When Bi2Te3-type indium(III) telluride (-2.4% strain applied along the [0001] axis) is calculated with rVV10 (remark: without LO-TO splitting), the highest optical phonon frequency at Γ is 131 cm^-1.
We ran GGA-PBEsol on RbCuSe (I4/mmm) (remark: without LO-TO splitting) and found that its highest optical phonon frequency at Γ is 333 cm^-1.
When tetragonal CaCoSn (P4/nmm, tetragonal) is calculated with GGA-PBEsol (remark: without LO-TO splitting), the highest optical phonon frequency at Γ is 224 cm^-1.
When orthorhombic Ta2Nb2AsN3 (Pmm2, orthorhombic) ((001) in-plane biaxial strain of -1.6%) is calculated with MACE-MPA-0 (machine-learned potential) (remark: doubtful: it relaxed to a cell whose proportions differ from the given one's by over 8%; without LO-TO splitting), the highest optical phonon frequency at Γ is 456 cm^-1.
When Sc3InAl2N6 (P-3m1) is calculated with PET-OMAD-S (machine-learned potential) (remark: without LO-TO splitting), the highest optical phonon frequency at Γ is 683 cm^-1.
We ran PET-MAD-S 1.6 (machine-learned potential) on cubic Mg2HgSn (Fm-3m, cubic) (remark: without LO-TO splitting) and found that its highest optical phonon frequency at Γ is 174 cm^-1.
When LaYRu2Co2B4 (C222) (+0.75% uniaxial strain along [100]) is calculated with GGA-PBEsol (remark: without LO-TO splitting), the highest optical phonon frequency at Γ is 720 cm^-1.
We ran HSE on NbPd2 (Immm) (at 4 GPa) (remark: without LO-TO splitting) and found that its highest optical phonon frequency at Γ is 207 cm^-1.
When tetragonal CdZn2S3 (I-4m2, tetragonal) is calculated with PET-OMAD-S (machine-learned potential) (remark: without LO-TO splitting), the highest optical phonon frequency at Γ is 314 cm^-1.
We ran GGA-PBEsol on monoclinic VTaGe4 (C2/m, monoclinic) (10 GPa) (remark: without LO-TO splitting) and found that its highest optical phonon frequency at Γ is 281 cm^-1.
When BaMgBiF (P4/nmm) (-1% biaxial strain in the (001) plane) is calculated with r²SCAN (remark: without LO-TO splitting), the highest optical phonon frequency at Γ is 275 cm^-1.
When rhombohedral CdZn4Se2Te3 (R3m, rhombohedral) is calculated with r²SCAN (remark: without LO-TO splitting), the highest optical phonon frequency at Γ is 224 cm^-1.
When cubic Cs2LiIrCl6 (Fm-3m, cubic) is calculated with GGA-PBEsol (remark: without LO-TO splitting), the highest optical phonon frequency at Γ is 326 cm^-1.
We ran GGA-PBEsol on BeTe (F-43m) (remark: without LO-TO splitting) and found that its highest optical phonon frequency at Γ is 473 cm^-1. When BeTe (F-43m) is measured, the highest zone-centre phonon is 461 cm⁻¹ (film, Raman scattering).
We ran GGA-PBEsol on tetragonal Cu4TiS4 (I-42m, tetragonal) (remark: without LO-TO splitting) and found that its highest optical phonon frequency at Γ is 448 cm^-1.
We ran SevenNet-0 (machine-learned potential) on antifluorite lithium telluride (Fm-3m, cubic) ((001) in-plane biaxial strain of -1.5%) (remark: without LO-TO splitting) and found that its highest optical phonon frequency at Γ is 248 cm^-1.
When tetragonal TiNbRu6 (P4/mmm, tetragonal) is calculated with GGA-PBEsol (remark: without LO-TO splitting), the highest optical phonon frequency at Γ is 237 cm^-1.
When rhombohedral Hg4MgSeTe4 (R3m, rhombohedral) is calculated with r²SCAN (remark: without LO-TO splitting), the highest optical phonon frequency at Γ is 256 cm^-1.
When trigonal TiSn2SSe5 (P3m1, trigonal) is calculated with rVV10 (remark: doubtful: differences from other cells or methods may come from unequal k-meshes, smearings or other settings; without LO-TO splitting), the highest optical phonon frequency at Γ is 300 cm^-1.
When triclinic C2F6O3 (P-1, triclinic) (4.5 GPa) is calculated with PET-OMat-S+D3(BJ) (machine-learned potential) (remark: without LO-TO splitting), the highest optical phonon frequency at Γ is 1250 cm^-1.
We ran PET-OMat-S (machine-learned potential) on Cd2HgS2Te (P3m1) (remark: without LO-TO splitting) and found that its highest optical phonon frequency at Γ is 272 cm^-1.
We ran r²SCAN on monoclinic InAl3P2Sb2 (C2, monoclinic) (remark: without LO-TO splitting) and found that its highest optical phonon frequency at Γ is 421 cm^-1.
We ran GGA-PBEsol on orthorhombic CoPdAgIn (Pmmm, orthorhombic) (remark: doubtful: it relaxed to a cell whose proportions differ from the given one's by over 8%; without LO-TO splitting) and found that its highest optical phonon frequency at Γ is 212 cm^-1.
When HfSnO4 (P21/m) is calculated with GGA-PBEsol (remark: without LO-TO splitting), the highest optical phonon frequency at Γ is 946 cm^-1.